According to hybrid DFT (HSE06), AlCu (I4$_{1}$/amd) has a calculated band gap of 0.00 eV. In the lab, AlCu (body-centered orthorhombic) shows a band gap of 0 eV (metallic, no gap). At the r2SCAN+SOC level, In (I4/mmm) (+1.5% biaxial strain in the (100) plane) shows a volume of 26.7 Å³/atom. In experiments on unstrained In (I4/mmm), the volume is 26.14 Å³/atom (diffraction).